DFT results

NiRhMg4 (space group P4/mmm) | GGA-PBEsol | formation energy from the elements -0.22 eV atom⁻¹
Ga3InN4 (space group P-4m2), +2.25% uniaxial strain along [100] | GFN1-xTB (tight binding) | strain energy 2.694 meV/atom | uniaxial stress (tension positive) 2.731 GPa
YPd2ZnGa2 (space group P-3m1) | r²SCAN | formation energy from the elements -0.72 eV atom⁻¹
Ca6SnO8 (space group Fm-3m) | LDA | elastic stiffness constant C44 71.21 GPa | VRH Poisson's ratio 0.235 | longitudinal wave velocity of the polycrystalline aggregate 7.494 km s⁻¹ | polycrystalline transverse sound velocity 4.412 km s⁻¹ | elastic Debye temperature θD 606.8 K
ceria (CeO2) (space group Fm-3m), -2.4% biaxial strain in the (001) plane, other dimensions held | PBEsol+SOC | calculated lowest direct bandgap 2.144 eV; vs measured: unstrained CeO2 (fluorite, Fm-3m): smallest direct gap 3.37 eV (powder, diffuse reflectance)
GaCu2Ge3 (space group P-4m2) | MACE-MPA-0 (machine-learned potential) | volume 17.4 Å^3/atom
Au2Ta3 (space group I4/mmm) | GGA-PBEsol | formation energy from the elements -0.18 eV atom⁻¹
ZrS2 (space group R-3m) | HSE | calculated band gap 1.58 eV; vs measured: ZrS2 (phase not stated): band gap 1.68 eV (indirect)
Ga3BAsBi3 (space group Cm) | GGA-PBEsol | D(E) averaged from about 0.4 eV below to about 0.4 eV above EF 0.095 states/eV per atom | G_Hill 29.77 GPa | isotropic Young's modulus in the Voigt–Reuss–Hill (VRH) scheme 75.47 GPa | highest Γ-point phonon frequency of the simulation cell 538.1 cm^-1 | energy of mixing ΔE_mix (reference states: Ga4AsBi3 and B4AsBi3, both in space group I-42m) 41.64 meV/atom | VRH Poisson's ratio 0.268
BaSr2Pb3S6 (space group C2/m), on the lattice of BaCa2Pb3S6 | HSE | calculated lowest direct bandgap 2.450 eV
CuNiTa (space group P-6m2) | GGA-PBEsol | orientationally averaged ρλ figure of merit 7.737 10⁻¹⁶ Ω m² | in-plane ρλ product 8.682 10⁻¹⁶ Ω m² | ρλ figure of merit for c-axis transport 6.354 10⁻¹⁶ Ω m² | VRH Poisson's ratio 0.334 | longitudinal wave velocity of the polycrystalline aggregate 5.010 km s⁻¹ | polycrystalline transverse sound velocity 2.503 km s⁻¹
Cd2Br3Cl3 (space group C2), at 1 GPa | GGA-PBEsol | min. optical phonon freq. at Γ (imag. as negative) 35.55 cm^-1 | direction-averaged optical dielectric constant 4.036 | static refractive index n(0) averaged over directions 2.009